First-principles data

With PBEsol, we obtain for Ag2CoSn [Pm] a D_calc of 9.969 g/cc, a nearest-neighbor distance averaged over all atoms of 2.643 Å, an a-axis lattice constant of 4.931 Å, a unit-cell parameter b of 4.575 Å, a lattice parameter c of 5.809 Å and a conventional-cell β of 90.50 °. Calculations on TaVO4 [Pmmm, orthorhombic] with r2SCAN yield a D_calc of 7.364 g/cc, a nearest-neighbor distance averaged over all atoms of 1.976 Å, an a-axis lattice constant of 3.028 Å, a unit-cell parameter b of 6.638 Å, a lattice parameter c of 6.639 Å and an average nearest-neighbor distance at the 6-coordinate V site of 2.025 Å. Calculations on InI3O9 [P63] with PBE yield a D_calc of 4.789 g/cc, a nearest-neighbor distance averaged over all atoms of 1.895 Å, an a-axis lattice constant of 9.711 Å, a lattice parameter c of 5.430 Å and an average nearest-neighbor distance at the 6-coordinate In site of 2.183 Å. In experiments on it, a = 9.541, c = 5.266 Å (293 K, diffraction). With PBEsol, we obtain for Ba2PbO4 [Pbam, orthorhombic] (remark: doubtful) a D_calc of 7.383 g/cc. Measurements on Ba2PbO4 (tetragonal, I4/mmm) find a density of 7.34 g/cm³. Calculations on W5Ta [Cmmm] with r2SCAN yield a D_calc of 18.73 g/cc, a nearest-neighbor distance averaged over all atoms of 2.740 Å, an a-axis lattice constant of 3.189 Å, a unit-cell parameter b of 4.522 Å, a lattice parameter c of 13.53 Å and an average nearest-neighbor distance at the 8-coordinate Ta site of 2.789 Å. With PBEsol, we obtain for Co2P [Fm-3m, cubic] a D_calc of 7.470 g/cc, a nearest-neighbor distance averaged over all atoms of 2.207 Å, an a-axis lattice constant of 5.096 Å and an average nearest-neighbor distance at the 4-coordinate Co site of 2.207 Å. Experimentally, Co2P (Pnma) has a density of 7.546 g/cm³ (x-ray). With PBE, we obtain for PtCu [I4_1/amd, tetragonal] a D_calc of 15.34 g/cc, a nearest-neighbor distance averaged over all atoms of 2.698 Å, an a-axis lattice constant of 3.816 Å, a lattice parameter c of 7.689 Å and an average nearest-neighbor distance at the 12-coordinate Pt site of 2.705 Å. Experiment gives PtCu (hongshiite, R-3m) a density of 15.63 g/cm³. With PBEsol, we obtain for Mg2Co3O5 [I-4m2, tetragonal] a D_calc of 4.567 g/cc, a nearest-neighbor distance averaged over all atoms of 1.924 Å, an a-axis lattice constant of 3.197 Å, a lattice parameter c of 21.73 Å and an average nearest-neighbor distance at the 4-coordinate Co site of 1.911 Å. Calculations on TaVN [P4/nmm] with PBEsol yield a D_calc of 11.97 g/cc, a nearest-neighbor distance averaged over all atoms of 2.102 Å, an a-axis lattice constant of 3.047 Å, a lattice parameter c of 7.348 Å and an average first-shell bond length around the V site of 2.067 Å. With PBEsol, we obtain for A15 Zr3Sn [Pm-3n, cubic] a D_calc of 7.542 g/cc, a nearest-neighbor distance averaged over all atoms of 2.867 Å, an a-axis lattice constant of 5.570 Å and an average nearest-neighbor distance at the 12-coordinate Sn site of 3.114 Å. Experimentally, it has a = 5.634 Å (beta-W type, Guinier X-ray diffraction). With PBEsol, we obtain for CsLu2CAs [P4mm] a D_calc of 5.977 g/cc, a nearest-neighbor distance averaged over all atoms of 2.649 Å, an a-axis lattice constant of 4.605 Å, a lattice parameter c of 7.466 Å and an average nearest-neighbor distance at the 2-coordinate Lu site of 2.371 Å. With r2SCAN, we obtain for KZnWNbO6 [F-43m, cubic] a D_calc of 6.439 g/cc, a nearest-neighbor distance averaged over all atoms of 2.120 Å, an a-axis lattice constant of 7.896 Å and an average nearest-neighbor distance at the 12-coordinate Zn site of 2.792 Å. With PBEsol, we obtain for PbGe [F-43m, cubic] a D_calc of 7.359 g/cc, a nearest-neighbor distance averaged over all atoms of 2.737 Å, an a-axis lattice constant of 6.321 Å and an average nearest-neighbor distance at the 4-coordinate Pb site of 2.737 Å. With PBE, we obtain for CdZn3S2Se2 [P3m1, trigonal] a D_calc of 4.740 g/cc, a nearest-neighbor distance averaged over all atoms of 2.441 Å, an a-axis lattice constant of 4.015 Å, a lattice parameter c of 13.32 Å and an average nearest-neighbor distance at the 4-coordinate Cd site of 2.589 Å. With PBEsol, we obtain for ScTaGa2 [Pmmm, orthorhombic] a D_calc of 9.025 g/cc, a nearest-neighbor distance averaged over all atoms of 2.810 Å, an a-axis lattice constant of 2.907 Å, a unit-cell parameter b of 3.950 Å, a lattice parameter c of 5.854 Å and an average nearest-neighbor distance at the 12-coordinate Ta site of 2.849 Å. With PBE, we obtain for Ni2Si [Fm-3m, cubic] a D_calc of 6.417 g/cc, a nearest-neighbor distance averaged over all atoms of 2.304 Å and an average nearest-neighbor distance at the 10-coordinate Ni site of 2.517 Å. In experiments on Ni2Si (Pnma), the density is 7.21 g/cm³ (290 K).